At the MS2 level, NiCu5 [C2/m] (-2.25% biaxial strain in the (001) plane) shows a calculated band gap of 0.00 eV. According to GFN1-xTB (tight binding), SnSiGe [Cm, monoclinic] (ε_biax = +1.6% in the (100) plane) has an E_strained − E_unstrained of 5.038 meV atom⁻¹ and a mean biaxial stress (tension positive) of 1.920 GPa. At the WC level, Na3SbAs2Cl2 [Fmm2, orthorhombic] shows a density of states within about 0.2 eV of the Fermi energy of 0.377 states/eV per atom. According to GW (G0W0 from PBE), ScBN2 [P3m1] has a calculated band gap of 2.94 eV. At the PET-OMat-S (machine-learned potential) level, HfRuTi2O8 [P422, tetragonal] (remark: without LO-TO splitting) shows a maximum zone-center phonon frequency (no LO-TO splitting) of 694 cm^-1. According to r²SCAN, Cr2Nb2C3Si [P3m1] has a density of states within about 0.4 eV of the Fermi energy of 0.483 states/eV per atom, a spin polarization around the Fermi energy of 29.73 % and a maximum local spin moment of 2.141 μB. According to GGA-PBE, PtZnSe2 [C2/m] (remark: doubtful: the gap is so narrow that the bands may be inverted) has a m_e* of 0.37 m_e. At the GGA-PBE level, Sn3Ge8Si3 [Cm, monoclinic] (uniaxially strained by +1.5% along [001]) shows a d_max from Sn to its first coordination shell of 2.813 angstrom and an average transverse strain of -0.392 %. At the HSE06@PBE level, SnGeSi2O8 [C2, monoclinic] (uniaxially strained by +2% along [100]) shows a calculated lowest direct band-gap energy E_dir of 5.122 eV. According to PET-OMat-S (machine-learned potential), Nb3MoCo12 [P4/mmm, tetragonal] has a V/N of 11.9 Å³/atom. At the LAK level, PbGeSi2N4O2 [P1, triclinic] shows a m_e* of 0.58 m_e. At the LDA (VWN) level, BaHI [P4/nmm, tetragonal] ([100], [001] shear strain component = +2.25%) shows a m_e* of 0.45 m_e. According to HSE03, Sc4YN5 [Immm, orthorhombic] has a calculated band gap of 0.75 eV. According to GGA-PBE, InAlO3 [C2/m] has a m_e* of 0.29 m_e. According to PET-OMAD-S+D3(BJ) (machine-learned potential), HfSSe [P3m1, trigonal] (ε_biax = +2% in the (0001) plane) has a lowest Γ-point phonon frequency excluding acoustic modes (imaginary reported as negative) of 112.9 cm^-1. According to MACE-MPA-0 (machine-learned potential), MgCd2ZnS4 [P3m1] (P3m1 order with 30% unlike pairs) has a V/N of 24.0 Å³/atom. At the MACE-MPA-0 (machine-learned potential) level, Ti3Co3GeSi2 [P-62m] shows a lowest Γ-point phonon frequency excluding acoustic modes (imaginary reported as negative) of 97.62 cm^-1. At the GGA-PBE level, gamma-Ge3N4 [Fd-3m, cubic] (uniaxially strained by +2% along [110]) shows a volumetric mass density of 6.242 g/cm³, a nearest-neighbor distance averaged over all atoms of 1.951 angstrom, a minimum distance from Ge to its nearest neighbors of 1.922 angstrom, a d_max from Ge to its first coordination shell of 2.030 angstrom and an average transverse strain of -0.382 %. Experimentally, unstrained Ge3N4 (γ, spinel, Fd-3m) has a density of 6.57 g/cm³. According to GGA-PBEsol, InGaPSb [P3m1, trigonal] ([1-100], [11-20] shear strain component = +1.5%) has a calculated band gap of 0.00 eV. According to AM05, 3R-CuGaO2 has a V/N of 11.0 Å³/atom. When it is measured, the volume is 11.32 Å³/atom (diffraction). At the PBE+D3(BJ) level, ZrSSe [P3m1, trigonal] shows a V/N of 22.9 Å³/atom. According to r²SCAN, MgZnSSe [P3m1, trigonal] (at 6 GPa) has a relative volume variation of -7.820 %. According to HSE, high quartz (SiO2) (uniaxially strained by +0.5% along [0001]) has a calculated lowest direct band-gap energy E_dir of 7.691 eV. When unstrained SiO2 (P42/mnm) is measured, the optical gap is 8.75 eV (single crystal, 290 K, optical absorption threshold). According to GGA-PBE, TiVO4 [P-421m] has a net magnetization of 0.17 Bohr magnetons per atom.